Calculated properties

| Formula | Symmetry | System | Functional | Remark | Theoretical Eg (direct) [eV] | observed |
|---|---|---|---|---|---|---|
| CsYS2 | P63/mmc | - | HSE06 hybrid DFT | - | 3.807 | - |
| AlN (aluminium nitride) | R3m | - | PBE0+SOC | - | 6.287 | AlN (F-43m): smallest direct gap 5.93 eV (film, spectroscopic ellipsometry) |
| MgC2 (magnesium dicarbide) | P42/mnm | biaxial ε∥ = +1%, (001) plane | HSE06 hybrid DFT | - | 4.060 | - |
| ZnTiO3 (zinc metatitanate) | Pnma | cell parameters taken from ZnZrO3 | revTPSS | doubtful: a control may not isolate what it is meant to, or may not be quite as described | 2.295 | unstrained ZnTiO3 (R-3): band gap 3.1 eV |
| RuO4 (ruthenium tetraoxide) | I-42m | at 1.5 GPa | MN12-SX | - | 4.069 | - |
| ordered CuAlSe1.5Te0.5 | C2 | - | r²SCANh+SOC | - | 1.988 | - |
| Au4SnSiS6 | Cm | - | TM | doubtful: it relaxed to a cell whose proportions differ from the given one's by over 8% | 0.917 | - |
| BiAlS3 | P21/m | - | HSE06 hybrid DFT | - | 2.194 | - |
| ordered Al0.75In0.25As | P-43m | at 6 GPa | HSE06 hybrid DFT | - | 2.138 | - |
| ordered Cs0.5K1.5Se | P-4m2 | - | HSE06 hybrid DFT | - | 2.836 | - |
| ordered Mg0.5Hg0.5S | P3m1 | ε = +2.25% along [1-100], all other strain components zero | DD-RSH-CAM | - | 1.946 | - |
| Pb3SnS3Se | R3m | - | HISS | doubtful: the cell may not be fully relaxed | 0.680 | - |
| Rb3RhH6 | Fm-3m | ε = -2.4% along [110], all other strain components zero | HSE06 hybrid DFT | - | 4.651 | - |
| HgAl4As4Se | R3m | - | evGW0@r²SCAN | - | 2.080 | - |
| TaIrSi | F-43m | (001) in-plane biaxial strain of -2.25%, no out-of-plane cell relaxation | evGW0@r²SCAN | - | 1.968 | - |
| Pb2MgSnSe4 | P2/m | - | HLE17 | - | 0.710 | - |